When C6F15P (R-3) at ambient pressure is measured, the volume is 12.85 Å³/atom (100 K, diffraction).
Q: What does r2SCAN+D3(BJ) give for C<sub>6</sub>F<sub>15</sub>P (R-3, No. 148) (at 4.5 GPa)?
A: The volume is 10.4 Å³ per atom.

Experiment gives Si (Fd-3m) a volume of 20.02 Å³/atom (298 K, diffraction).
Task: estimate the OFR2 result for Si (Pm-3n).
Answer: volume 14.6 Å³ per atom